Calculations on Ti2CoPd2Si4 [P-3m1] (+1.6% uniaxial strain along [11-20]) with LDA yield a volume per atom of 14.9 Å3/atom.

Calculations on Cr2S4Zr [C2/m] (ferromagnetic) with LDA (remark: doubtful: it includes the strain energy of another functional's geometry) yield an E_form of -1.08 eV/atom.

With PBEsol, we obtain for Al10As2GaInN10 [P1] (uniaxial strain ε = +2% along [100]) a density of states N(E) averaged over approximately E_F ± 0.4 eV of 0.072 states/eV per atom, a ΔE vs. the undeformed cell of 2.137 meV/atom and a uniaxial stress (tension positive) of 2.941 GPa.

With r2SCAN, we obtain for Bi2CaO4 [Fd-3m] a G_VRH of 32.11 GPa, a Young's modulus E in the Hill approximation of 87.50 GPa, a second-order elastic constant C11 of 139.2 GPa, a second-order elastic constant C12 of 89.74 GPa and a second-order elastic constant C44 of 38.26 GPa.

Calculations on 1T-HfSe2 [P-3m1] with GW (G0W0@PBEsol) yield a computed direct gap E_g,dir of 2.243 eV. Experiment gives it a smallest direct gap of 2.02 eV (1T, reflectivity).

Calculations on AlO3Y [Pnma] (+3% biaxial strain parallel to (100), zero out-of-plane strain) with DD-PBE0 yield a computed electronic band gap of 7.71 eV.

Calculations on KO3Ta [Cmmm] with r2SCAN yield a computed direct gap E_g,dir of 3.294 eV. As measured, KO3Ta (Pm-3m) has a smallest direct gap of 4.35 eV (single crystal, spectroscopic ellipsometry).

Calculations on Hf2LaMg3 [P4/mmm] with vdW-DF-cx (remark: doubtful) yield a density of states N(E) averaged over approximately E_F ± 0.2 eV of 1.056 states/eV per atom.

Calculations on rhombohedral CrCl3 [R-3] with LDA yield a largest on-site spin moment of 2.878 μ_B. In experiments on it, the ordered moment is 2.86 μB (single crystal, for Cr, 5.5 K, single-crystal neutron diffraction).

With WC, we obtain for Cr3Si [Pm-3n] (+3% biaxial strain parallel to (001), zero out-of-plane strain) a density of states N(E) averaged over approximately E_F ± 0.2 eV of 0.736 states/eV per atom.

With PBE0, we obtain for α-B (+2.4% (11-20) biaxial strain) a computed direct gap E_g,dir of 3.213 eV. Experimentally, B (amorphous) has a smallest direct gap of 1.38 eV (film, from spectral dependence of imaginary permittivity, optical constants).

Calculations on CuFe3O [Pm-3m] with r2SCAN yield a lowest Γ-point phonon frequency excluding acoustic modes (imaginary reported as negative) of 75.20 1/cm.

Calculations on YCu2O4 [I41/a] (+3% biaxial strain in the (001) plane) with r2SCAN yield a lattice strain Δd/d_0 of the (001) planes of -1.735 %.

Calculations on Cd3PbS2Se2 [P1] (Cm chemical order, 64% hetero-pairs) with DD-r2SCANH yield a computed electronic band gap of 2.44 eV.

With r2SCAN, we obtain for Fe8MnPd3 [Pmmm] a magnetic moment per atom of 2.38 Bohr magnetons per atom.

With PBEsol, we obtain for SrPtAs2 [Cmcm] an E_form of -0.84 eV/atom.